First-principles data

VTa₅Pt₂ (P-4m2, #115) was studied in DFT (r2SCAN), where its volume equals 17 Å³ per atom.
Within optB88-vdW, Zr₂Al₃ (P4/m, #83) is found to have a formation energy of -0.5 eV per atom. When Zr2Al3 (orthorhombic Zr2Al3 type (oF40), Fdd2) is measured, the formation enthalpy is -298 kJ/mol (298 K, solution calorimetry in liquid Al).
Within DFT (r2SCAN), LaTiGaGe2 (I-4m2) is found to have a density of 6.566 g/cm³, a mean distance to the nearest neighbour of 2.740 Å, a lattice constant a of 4.076 Å, a lattice constant c of 12.23 Å and a mean distance from the Ga site to its 8 nearest neighbours of 2.753 Å.
Within hybrid DFT (HSE06), ordered ZnS₀.₂Te₀.₈ (I-4, #82) is found to have a lowest optical phonon at the zone centre (negative if imaginary) of 66.55 cm⁻¹.
Ag2ZnI4 (I-4) was studied in GFN1-xTB (tight binding), where its lowest optical phonon at the zone centre (negative if imaginary) equals 40.28 cm⁻¹.
Within r2SCAN+D3(BJ), NaAgSe (P6₃/mmc, #194) (remark: doubtful: it includes the strain energy of another functional's geometry) is found to have a formation energy of -0.7 eV per atom.
Within PBEsol+DMFT, Zr₂NiP (Amm2, #38) is found to have a largest lasting moment of a d shell in the paramagnet of 0.052 μB, a largest instantaneous moment of a d shell of 1.036 μB and a mass enhancement of the quasiparticles of 1.073.
ZrIr₂Ga (I4/mmm, #139) was studied in DFT (r2SCAN), where its lowest optical phonon at the zone centre (negative if imaginary) equals 121.7 cm⁻¹, its resistivity from phonons at 300 K (in the basal plane) equals 46.87 μΩ cm, its resistivity from phonons at 300 K (along c) equals 4.521 μΩ cm, its electron-phonon coupling constant λ equals 0.257 and its electrons' mean free path at 300 K equals 13.96 nm.
Ba₂SeH₂ (I4/mmm, #139) was studied in AM05 (remark: without LO-TO splitting), where its highest zone-center phonon frequency equals 843 cm⁻¹.
In₂Al₂N₃Sb (C2, #5) was studied in DFT-PBEsol (remark: without LO-TO splitting), where its highest zone-center phonon frequency equals 657 cm⁻¹.
scheelite-type CaMoO₄ (I4₁/a, #88) (under biaxial strain of +1% in the (110) plane) was studied in MACE-MPA-0 (machine-learned potential), where its volume equals 14 Å³ per atom. Experiment gives unstrained CaMoO4 (I41/a) a volume of 12.99 Å³/atom (298 K, diffraction).
CsKRb₂Mg₄P₄ (I4mm, #107) (+2% biaxial strain parallel to (100), zero out-of-plane strain) was studied in GW (G₀W₀@r2SCAN), where its calculated band gap equals 2.4 eV.
Within LAK, Ag₂AuIn (F-43m, #216) is found to have a density of states within about 0.2 eV of the Fermi level of 0.254 states/eV per atom.
Within vdW-DF-C09, YSeCl (F-43m, #216) is found to have a shear modulus (Hill average) of 19.77 GPa, a Young's modulus (Hill average) of 54.23 GPa, an elastic constant C11 of 149.0 GPa, an elastic constant C12 of 31.28 GPa and an elastic constant C44 of 7.48 GPa.
ordered Ta₀.₅Nb₀.₅W (Pm, #6) was studied in r2SCAN+SOC, where its density of states within about 0.2 eV of the Fermi level equals 0.747 states/eV per atom and its mean Fermi velocity equals 5.386 10⁵ m/s.
Within PET-OMat-S (machine-learned potential), ErMnNi₄ (F-43m, #216) is found to have a formation energy of -0.3 eV per atom.